DFT results

Calculations on In2GaN2As (P3m1) with GGA-PBEsol yield a ΔEf of 0.1 eV atom⁻¹. With HISS, we obtain for Sc2PBi (P6_3/mmc) (+1.5% equibiaxial strain in (11-20), other strain components zero) a theoretical Eg of 0.0 eV. Calculations on Cd3ZnS3Te (Pm) (under biaxial strain of -1% in the (010) plane) with DFT-LDA yield an E_strain of 1.377 meV atom⁻¹ and a direction-averaged in-plane stress σip (positive for tension) of -0.885 GPa. Calculations on C14 ZrAl2 (P63/mmc) with vdW-DF-cx yield a density of states within about 0.4 eV of the Fermi energy of 0.381 states/eV per atom. With r²SCAN, we obtain for Na2AgF3 (Immm) an average volume per atom of 13 Å^3/atom. With GGA-PBEsol, we obtain for L12 Fe3Pt (under biaxial strain of -1.2% in the (110) plane) a density of states within about 0.2 eV of the Fermi energy of 1.222 states/eV per atom, an average band velocity magnitude at EF of 3.033 10⁵ m/s, a spin polarisation near the Fermi level of -25.27 %, a max. atomic spin moment ms of 2.565 Bohr magnetons, an E_strain of 3.440 meV atom⁻¹ and a direction-averaged in-plane stress σip (positive for tension) of -3.798 GPa. In the lab, unstrained Fe3Pt (Pm-3m) shows an ordered moment of 2.7 μB (for Fe). Calculations on MgCdSeS (Pmm2) (-2.25% equibiaxial strain in (001), other strain components zero) with HSE03 yield a theoretical smallest direct gap of 1.771 eV, an E_strain of 11.82 meV atom⁻¹ and a direction-averaged in-plane stress σip (positive for tension) of -4.337 GPa. Calculations on HfZrSe2Te2 (Cm) with HSE06+D3(BJ) yield a density of states within about 0.2 eV of the Fermi energy of 0.094 states/eV per atom. Calculations on CeNiO3 (R-3c) with r²SCAN (remark: not the ground state; doubtful) yield an average volume per atom of 11 Å^3/atom. Calculations on La2BiSb2 (Immm) with r²SCAN yield a ΘD (elastic) of 197.8 K. Calculations on Ti3Cu4 (I4/mmm) (-1% uniaxial strain along [001]) with EAM (force field) (remark: doubtful: it relaxed to a cell whose proportions differ from the given one's by over 8%) yield an E_strain of 0.121 meV atom⁻¹ and an applied uniaxial stress (σ > 0 for tension) of -0.415 GPa. Calculations on alpha-silver gallium oxide (R-3m) (10 GPa) with PBEsol on HSE06 bands + spin-orbit coupling yield a 300 K electron mobility averaged over x, y and z of 193.9 cm² V⁻¹ s⁻¹, a mobility of electrons within the basal plane at T = 300 K of 142.6 cm² V⁻¹ s⁻¹, an electron mobility parallel to c at 300 K of 296.4 cm² V⁻¹ s⁻¹, an orientation-averaged mobility of holes at 300 K of 37.84 cm² V⁻¹ s⁻¹, a hole mobility perpendicular to the c axis at 300 K of 38.30 cm² V⁻¹ s⁻¹ and a c-axis hole mobility at 300 K of 36.92 cm² V⁻¹ s⁻¹. Calculations on ordered Hf0.75Zr0.25 (Pm-3m) with r²SCAN yield an average volume per atom of 23 Å^3/atom. With PET-OMat-S+D3(BJ) (machine-learned potential), we obtain for Sc2CuAgSe4 (Cm) a G_VRH of 21.81 GPa, a Hill-averaged Young's modulus of 58.09 GPa, a maximum phonon frequency at Γ (simulation cell) of 278.7 cm⁻¹, an enthalpy of mixing ΔH_mix from the C2/m end members ScCuSe2 and ScAgSe2 of 25.85 meV atom⁻¹, a Voigt-Reuss-Hill Poisson ratio ν_VRH of 0.332 and a longitudinal sound velocity vl (polycrystalline) of 3.921 km/s. Calculations on Cs2NaRhF6 (Fm-3m) (under biaxial strain of +4.5% in the (001) plane) with DFT-LDA yield an E_strain of 15.57 meV atom⁻¹ and a direction-averaged in-plane stress σip (positive for tension) of 3.292 GPa. With r²SCAN, we obtain for Hf2ZrGa3Al6 (Fmmm) (under biaxial strain of -0.8% in the (001) plane) a minimum optical phonon frequency ω_min at the Γ point (imaginary modes negative) of 72.52 cm⁻¹. Calculations on LuAl2Si2 (P-3m1) (+1.6% biaxial strain in the (0001) plane, other dimensions held) with PET-OMat-S (machine-learned potential) yield a minimum optical phonon frequency ω_min at the Γ point (imaginary modes negative) of 137.2 cm⁻¹. Calculations on LaPdMnGe2 (I-4m2) (+1% biaxial strain in the (110) plane) with HSE (remark: without LO-TO splitting) yield a highest Γ-point phonon frequency of 222 cm⁻¹. With GGA-PBEsol, we obtain for YIn2AlN4 (Cmmm) an average volume per atom of 12 Å^3/atom. Calculations on anatase (titanium dioxide) with GLLB-SC yield a theoretical Eg of 4.3 eV. When it is measured, the band gap is 3.2 eV (anatase, bulk value). With DFT-LDA, we obtain for LuHBrI (P6_3mc) an electron effective mass m* of 0.61 m_0. Calculations on MgZn2O3 (I4/mmm) (under biaxial strain of +1.5% in the (001) plane) with WC yield an average volume per atom of 10 Å^3/atom. With rSCAN, we obtain for Zr6CdGa (Pm-3) an average volume per atom of 21 Å^3/atom. With HSE, we obtain for Zr3Zn2In (P4/mmm) (remark: without LO-TO splitting) a highest Γ-point phonon frequency of 192 cm⁻¹.